Calculated properties

Within r2SCANh, PdP2O6 (Pmna) (-1.5% uniaxial strain along [100]) is found to have a calculated direct gap E_g,dir of 3.414 eV.
Within HISS, ZnHg4SSeTe3 (Cm, monoclinic) (constrained to the CdHg4SSeTe3 lattice) is found to have a calculated direct gap E_g,dir of 0.272 eV.
PbAl4Sb4S (R3m, rhombohedral) was studied in HSE06 hybrid DFT, where its calculated direct gap E_g,dir equals 1.374 eV.
Experimentally, unstrained MgGeO3 (Pbca) has an optical gap of 5.68 eV (polycrystal, 295 K, diffuse reflectance). ilmenite-type MgGeO3 (R-3, rhombohedral) (uniaxially strained by -3% along [0001]) was studied in r2SCAN0, where its calculated direct gap E_g,dir equals 7.176 eV.
Within r2SCAN meta-GGA, B3As2Sb (Imm2, orthorhombic) (ε_biax = +2.4% in the (010) plane) is found to have a calculated direct gap E_g,dir of 1.520 eV.
In the lab, Sc2O3 (Ia-3) shows a band gap of 5.9 eV (single crystal). Within r2SCAN meta-GGA, Sc2O3 (Pbcn, orthorhombic) is found to have a calculated direct gap E_g,dir of 4.192 eV.
Within DFT (PBEsol), ScInWO6 (P-31c) is found to have a calculated direct gap E_g,dir of 2.745 eV.
Within GW (G0W0@r2SCAN), GeTiO4 (Cc, monoclinic) (ε_biax = +1% in the (100) plane) (remark: doubtful: the step to a band edge, which was taken from another method's bands, may not hold here) is found to have a calculated direct gap E_g,dir of 7.024 eV.
Within HSE06 hybrid DFT, SnZn3Se2Te2 (R3m) is found to have a calculated direct gap E_g,dir of 1.112 eV.
Within DFT (PBEsol), BaSr3S4 (P4/mmm, tetragonal) is found to have a calculated direct gap E_g,dir of 2.114 eV.
Al3BN4 (P-43m, cubic) was studied in LAK, where its calculated direct gap E_g,dir equals 4.395 eV.
As measured, SrTiO3 (cubic perovskite, Pm-3m) has a smallest direct gap of 3.75 eV. SrTiO3 (R-3, rhombohedral) was studied in HISS, where its calculated direct gap E_g,dir equals 6.201 eV.
Within HSE06 hybrid DFT, RbLiGa2S4 (I-4, tetragonal) (under biaxial strain of +3% in the (100) plane, other dimensions fixed) is found to have a calculated direct gap E_g,dir of 3.382 eV, an energy difference ΔE with respect to the unstrained lattice of 9.545 meV per atom and a ⟨σ_∥⟩ (tension positive) of 1.993 GPa.
Mg2ZnSe2Te (I-4m2, tetragonal) was studied in r2SCAN meta-GGA, where its calculated direct gap E_g,dir equals 2.236 eV.
Within HSE06+D3(BJ), CeNI (P4/nmm, tetragonal) is found to have a calculated direct gap E_g,dir of 2.243 eV, a m_h* (harmonic average over directions) of 0.504 m₀, an arithmetic mean of the Voigt and Reuss shear moduli of 35.28 GPa, a Hill Young's modulus E_H of 84.94 GPa, a C11 of 159.2 GPa and a C12 of 44.06 GPa.
Within HSE06 hybrid DFT, Ag2CaCl4 (C2/m) is found to have a calculated direct gap E_g,dir of 3.921 eV.